Calculated properties

| Formula | Symmetry | System | Theory | Remark | Calculated energy band gap [eV] | experimental value |
|---|---|---|---|---|---|---|
| ordered Mg₀.₅Cd₀.₂₅Zn₀.₂₅S | I-42m | (001) biaxial strain, ε∥ = +2.4%, ε⊥ = 0 | HSE06@PBE | - | 3.0 | - |
| MgBeS₄ | P2₁/c | - | DFT-PBEsol | - | 1.9 | - |
| ZnGeN2 | R3m | - | HSEsol | - | 0.5 | ZnGeN2 (orthorhombic, Pna21): band gap 3.3 eV |
| In₅GaAs₆ | Cm | under biaxial strain of +1.2% in the (001) plane | DFT-HSE06 | doubtful: the step to a band edge, which was taken from another method's bands, may not hold here | 0.2 | - |
| BiAlO₃ | R3m | (0001) biaxial strain, ε∥ = +3%, ε⊥ = 0 | PBE0@PBE | - | 4.8 | - |
| YScAlN₃ | Amm2 | under 8 GPa pressure | DFT-r2SCAN | - | 0.8 | - |
| H₄MnO₂Br₂ | C2/m | - | DFT-HSE06 | not the ground state | 4.5 | - |
| NiO2 | R-3m | - | r2SCAN0 | - | 3.4 | - |
| Ag₂HfMoF₁₂ | Cmmm | under uniaxial strain of -1% in the [010] direction | rev-vdW-DF2 | doubtful: the gap is so narrow that the bands may be crossed or inverted | 0.0 | - |
| SnSi2O6 | C2 | +3% uniaxial strain along [100] | GW (G0W0 from PBE) | - | 6.1 | - |
| SnGeSi6 | P-42m | at 1.5 GPa | PBE0@PBE | - | 1.2 | - |
| ordered Ga₁.₅Al₀.₅NAs | Cmm2 | - | PBEsol+SOC | - | 0.0 | - |
| tungsten disulfide | P6₃/mmc | under uniaxial strain of +1% in the [11-20] direction | DFT-HSE06 | - | 1.4 | unstrained WS2 (P63/mmc): band gap 1.4 eV (indirect, bulk) |
| rubidium zinc fluoride | Pm-3m | lattice fixed to that of RbNiF₃ | mBJ | - | 6.9 | - |
| ordered Zr₀.₅Ti₀.₅NbN₂ | R3m | under biaxial strain of +1% in the (0001) plane | DFT-PBEsol | - | 0.0 | - |
| Ni3Sn2Sb2 | C2/m | +1.5% uniaxial strain along [001] | DFT (LDA) | - | 0.0 | - |
| 2H-chromium diselenide | - | - | GW (G0W0 from PBE) | - | 0.9 | CrSe2 (1H (trigonal prismatic) monolayer, P63/mmc): band gap 0.75 eV (monolayer, film, nanostructure, scanning tunneling spectroscopy) |
| PdNiSi₂ | Pmc2₁ | under uniaxial strain of -0.8% in the [100] direction | DFT-PBE | - | 0.0 | - |
| BaPbHf₂O₆ | Pmm2 | - | DFT-PBE | - | 3.7 | - |
| KCrSe₂ | R-3m | under biaxial strain of +1.5% in the (0001) plane | PW91 | - | 0.9 | - |
| ordered Cd₀.₅Hg₀.₅Te | P3m1 | under uniaxial strain of -2% in the [11-20] direction | mBJ | - | 0.6 | - |
| ordered ScGa₀.₅Al₀.₅O₃ | Cm | (100) biaxial strain, ε∥ = +3.6%, ε⊥ = 0 | DFT (LDA) | - | 3.3 | - |
| TiTa₂NbC₄ | P2/m | (001) biaxial strain, ε∥ = +1.5%, ε⊥ = 0 | DFT-PBE | - | 0.0 | - |
| RuNiGeSi | Pm | (001) biaxial strain, ε∥ = -3%, ε⊥ = 0 | DFT-PBE | - | 0.0 | - |